Experiment gives unstrained PdMn (Pm-3m) a volume of 15.63 Å³/atom (diffraction). Calculations on B2 PdMn (#221) (-1% biaxial strain in the (110) plane) with GGA-PBEsol (remark: not the ground state) yield a V/N of 14 Å3/atom.
With WC, we obtain for CuCdCa$_4$O$_6$ (#12) (remark: doubtful) a V/N of 13 Å3/atom.
Calculations on Cu3AgIn (Cm) (at 20 GPa) with GGA-PBEsol yield a V/N of 13 Å3/atom.
With r2SCAN+rVV10, we obtain for Ba4NiPt (P2/m) a V/N of 43 Å3/atom.
With r²SCAN, we obtain for GaIn$_4$AsSb$_4$ (#44) (+2.4% biaxial strain in the (001) plane) a V/N of 33 Å3/atom.
With rSCAN, we obtain for Ga$_4$B$_2$As$_3$Sb$_3$ (#156) (+0.5% biaxial strain in the (0001) plane) a V/N of 23 Å3/atom.
With r²SCAN, we obtain for TaCrC (P3m1) (remark: doubtful: the cells may be in different spin or electronic states, so their differences needn't come from the stated change) a V/N of 12 Å3/atom.
With GFN1-xTB (tight binding), we obtain for Bi$_2$SnSe$_2$Te$_2$ (#160) (+0.8% biaxial strain in the (0001) plane) a V/N of 27 Å3/atom.